| Compound | Symmetry | Method | Longitudinal speed of sound in a polycrystal [km/s] | Transverse speed of sound in a polycrystal [km/s] | Elastic Debye temperature [K] | experiment |
|---|---|---|---|---|---|---|
| Rb₂ZrI₆ | Fm3̄m, cubic | PET-OMat-S (machine-learned potential) | 1.944 | 1.074 | 99.20 | - |
| ceria (CeO2) | Fm-3m | r2SCAN meta-GGA | 6.451 | 3.316 | 465.5 | longitudinal speed of sound 6.357 km/s (cubic fluorite, ceramic, ultrasonic time of flight in Paris-Edinburgh press), transverse speed of sound 3.39 km/s (cubic fluorite, ceramic, ultrasonic time of flight in Paris-Edinburgh press), Debye temperature 455 K (polycrystal, calorimetric, T^3 term of the heat capacity below 10 K) |
| Li₂MnCl₄ | Cmmm, orthorhombic | r2SCAN meta-GGA | 4.354 | 2.524 | 308.3 | - |
| Zn2C | Fm-3m | DFT-LDA | 6.297 | 3.562 | 533.6 | - |
| MgO | - | PBEsol+D3(BJ) | 9.778 | 6.100 | 957.2 | longitudinal speed of sound 9.71 km/s (Voigt-Reuss-Hill average of measured elastic constants), transverse speed of sound 6.041 km/s, Debye temperature 946 K (limit as T approaches 0 K) |
| zinc-blende HgSe | F-43m | vdW-DF3-opt2 | 2.845 | 1.240 | 134.4 | Debye temperature 152 K (zinc blende, from elastic constants) |
| zinc-blende CdSe | F-43m | DFT (PBEsol) | 3.599 | 1.648 | 181.6 | CdSe (P63mc): longitudinal speed of sound 3.86 km/s (single crystal, 300 K, piezoelectrically active mode), transverse speed of sound 1.54 km/s (300 K), Debye temperature 180 K |
| antifluorite Mg₂C | - | SevenNet-l3i5 (machine-learned potential) | 9.108 | 5.616 | 783.6 | - |
| MoMnFeGa | F4̄3m, cubic | MACE-MPA-0 (machine-learned potential) | 5.876 | 3.014 | 426.8 | - |
| TiRhCu₄ | F4̄3m, cubic | HSE06 hybrid DFT | 4.828 | 1.811 | 262.4 | - |
| MnRhCoGa | F4̄3m, cubic | DFT (PBEsol) | 5.923 | 3.102 | 447.1 | - |
| YNi4In | F-43m | PET-OMat-S (machine-learned potential) | 4.953 | 2.592 | 353.9 | - |
| PdGa | Pm-3m | PET-OMat-S (machine-learned potential) | 4.142 | 1.691 | 230.4 | - |
| CaO | - | rigid-ion Morse (force field) | 7.798 | 4.389 | 609.0 | longitudinal speed of sound 8.155 km/s (rock salt, 298 K, Hill average of single-crystal constants, ultrasonic pulse), transverse speed of sound 4.932 km/s (rock salt, 298 K, Hill average of single-crystal constants, ultrasonic pulse), Debye temperature 673 K (rock salt, single crystal, 298 K, from elastic constants, Hill average from single-crystal constants) |
| MgZrCo4 | F-43m | EAM (force field) | 5.862 | 2.938 | 406.3 | - |
| antifluorite Mg₂Si | - | PET-OMat-S (machine-learned potential) | 7.870 | 4.818 | 569.5 | Debye temperature 570 K (from elastic constants, resonant ultrasound) |